First-principles data

When GeTe (R3m) is measured, the bulk modulus is 36.7 GPa (resonant ultrasound spectroscopy at room temperature).
Task: estimate the PBEsol, Reuss's bound, as under hydrostatic pressure result for α-GeTe.
Answer: bulk modulus 42 GPa

Task: estimate the SCAN result for LaAuSb2 in P4/nmm.
Answer: bulk modulus 71 GPa